At the hybrid DFT (HSE06) level, Sn3Si6C (No. 44) shows a density of states N(E) averaged over approximately E_F ± 0.2 eV of 0.093 states/eV per atom, a polycrystalline shear modulus in the Voigt-Reuss-Hill approximation of 51.82 GPa, a Young's modulus (Voigt–Reuss–Hill average) of 128.9 GPa, an isotropic Poisson ratio (VRH) of 0.244, a Vickers hardness H_V from an empirical formula of 7.824 GPa and a longitudinal acoustic velocity (polycrystalline average) of 6.098 km s⁻¹.
According to DFT (PBEsol), intermetallic WCoAl5 (No. 123) has a bulk modulus B of 143 GPa.
According to DFT (PBEsol), intermetallic LaHfNi2 (No. 38) has a bulk modulus B of 91 GPa.
According to PET-OMat-S (machine-learned potential), monoclinic HfO2 (No. 14) has a mean atomic volume of 12 Å^3/atom. Experiment gives HfO2 (P21/c) a volume of 11.53 Å³/atom (diffraction).
According to DD-r²SCANH+SOC, aluminum gallium niobium oxide (AlGaNb2O8) (No. 8) has a calculated E_g of 6.1 eV.
At the SOGGA level, VRuPtAu (Pmmm) (-1.5% biaxial strain in the (100) plane) shows a density of states N(E) averaged over approximately E_F ± 0.2 eV of 0.988 states/eV per atom, a Fermi-surface average of v_F of 2.753 10⁵ m/s, a spin polarisation of the electronic states near the Fermi level of 48.67 %, a maximum local spin moment of 0.833 μ_B, an E_strained − E_unstrained of 7.959 meV atom⁻¹ and a ⟨σ_∥⟩ (tension positive) of -5.997 GPa.
At the hybrid DFT (HSE06) level, intermetallic Rh5Ni (No. 123) (-1% uniaxial strain along [001]) shows a softest optical mode frequency at q = 0 (negative if unstable) of 101.4 cm^-1.
At the DFT (PBEsol) level, Cu2ZrSTe2 (No. 12) shows a formation energy from the elements of -0.7 eV per atom.
At the DFT (PBEsol) level, lithium tin fluoride (Li2SnF6) (No. 162) (on the lattice of Li2PbF6) shows a softest optical mode frequency at q = 0 (negative if unstable) of 155.7 cm^-1, an average ε_∞ of 2.250, a n_avg (long-wavelength limit, mean over directions) of 1.500 and a double refraction (n_e − n_o) of 0.008.
According to PET-OMAD-S (machine-learned potential), intermetallic V2Ru3Zn (No. 123) (remark: without LO-TO splitting) has a top zone-centre optical mode of 318 cm^-1.
According to r²SCAN+D4, magnesium cadmium zinc oxide (MgCdZnO3) (No. 164) (-3% uniaxial strain along [0001], other dimensions held) has an E_strained − E_unstrained of 9.392 meV atom⁻¹ and a uniaxial stress (+ tensile, − compressive) of -9.619 GPa.
According to DFT (r2SCAN), molybdenum phosphide (MoP) (No. 187) has a lattice parameter a of 3.237 angstrom, a cell length c of 3.180 angstrom, a crystal density of 7.304 g cm⁻³, a mean NN distance of 2.454 angstrom and a shortest Mo nearest-neighbor distance of 2.454 angstrom. Experiment gives it a = 3.23, c = 3.2 Å (WC type) and a density of 7.34 g/cm³ (hexagonal, 298 K).
At the DFT (LDA) level, TaP (I41md) (remark: without LO-TO splitting) shows a top zone-centre optical mode of 415 cm^-1. As measured, it has a highest zone-centre phonon of 410.9 cm⁻¹ (non-centrosymmetric body-centred tetragonal (NbAs type), single crystal, 300 K, polarized micro-Raman).
At the DFT (PBEsol) level, Al8P7As (R3m) shows a shear sound speed (polycrystalline) of 4.204 km s⁻¹ and a Debye temperature from elastic constants of 507.2 K.
At the r²SCAN+rVV10 level, Zn3MoN4 (Pmn21) shows a formation energy from the elements of -0.4 eV per atom.
According to DFT (r2SCAN), K2Au2SeS3 (No. 38) has a mean atomic volume of 26 Å^3/atom.
According to DFT (PBEsol), aluminum indium gallium arsenide (AlIn2Ga2As5) (No. 8) (remark: doubtful: the gap is so narrow that the bands may be inverted) has an electron effective mass of 0.02 mₑ.
According to evGW0@r²SCAN, aluminum scandium oxide (AlScO3) (No. 11) has a calculated E_g of 7.3 eV.
According to DFT (PBEsol), Ca2AlGaNb2O10 (No. 5) has a hole effective mass (harmonic mean over directions) of 2.368 mₑ.
According to r²SCAN+SOC, chromium oxide (CrO) (No. 131) (remark: not the ground state) has a density of states N(E) averaged over approximately E_F ± 0.2 eV of 0.264 states/eV per atom, a maximum local spin moment of 3.201 μ_B and a highest atom-resolved orbital moment m_L in absolute value of 0.016 μ_B.
According to B1WC, Ba2RuInO6 (Fm-3m) (+1% biaxial strain in the (111) plane) (remark: not the ground state) has a maximum local spin moment of 2.028 μ_B.
At the DFT (PBEsol) level, potassium silver fluoride (KAgF6) (No. 166) (at 3 GPa) shows a mean atomic volume of 13 Å^3/atom.
According to MS-PBEl, rutile VO2 (No. 136) (at 2.5 GPa) has a density of states N(E) averaged over approximately E_F ± 0.2 eV of 0.426 states/eV per atom, a spin polarisation of the electronic states near the Fermi level of 100 % and a maximum local spin moment of 1.134 μ_B.
At the DFT (PBEsol) level, barium strontium tungsten oxide (Ba2SrWO6) (No. 148) shows a crystal density of 6.833 g cm⁻³, a mean NN distance of 2.127 angstrom, a lattice parameter a of 6.108 angstrom, a cell length c of 14.49 angstrom and a W-site bond length averaged over the 6 nearest neighbours of 1.935 angstrom.
According to OFR2, intermetallic Al2Cu (No. 12) has a density of states N(E) averaged over approximately E_F ± 0.2 eV of 0.303 states/eV per atom.
At the SevenNet-l3i5 (machine-learned potential) level, Cu2Au2SnPbO4 (C2) shows a softest optical mode frequency at q = 0 (negative if unstable) of 36.83 cm^-1.
At the DFT (PBEsol) level, Na2SnZrSe2S2 (No. 10) shows a mean atomic volume of 23 Å^3/atom.
According to DFT (PBEsol), Pb2SiC (No. 156) has a density of states N(E) averaged over approximately E_F ± 0.2 eV of 0.442 states/eV per atom.
At the HSE12s level, SrCuO2 (Cmcm) (+3.6% shear strain between [010] and [001]) shows a calculated E_g of 0.0 eV. Experimentally, unstrained SrCuO2 (Cmcm) has a band gap of 1.42 eV (single crystal, 300 K, polarized absorption).
According to HISS, In4N2PAs (No. 25) has a calculated E_g of 0.0 eV.
According to r²SCAN+rVV10, scandium nickel fluoride (ScNiF6) (No. 148) (at 6 GPa) has a maximum local spin moment of 2.245 μ_B.
At the hybrid DFT (HSE06) level, calcium palladium ruthenium germanide (CaPdRuGe2) (No. 119) shows a density of states N(E) averaged over approximately E_F ± 0.2 eV of 0.239 states/eV per atom, a polycrystalline shear modulus in the Voigt-Reuss-Hill approximation of 64.49 GPa, a Young's modulus (Voigt–Reuss–Hill average) of 162.2 GPa, a C11 of 202.1 GPa, a C12 of 80.62 GPa and a C13 of 67.49 GPa.